CsCuUSe3 (Cmcm): theory against experiment

Volume: calculated: DFT (LDA) 26.74 Å³/atom; DFT (PBEsol) 27.92 Å³/atom; r2SCAN+rVV10 28.93 Å³/atom; SevenNet-l3i5 (machine-learned potential) 30.16 Å³/atom | expt.: 29.22 Å³/atom (153 K, diffraction)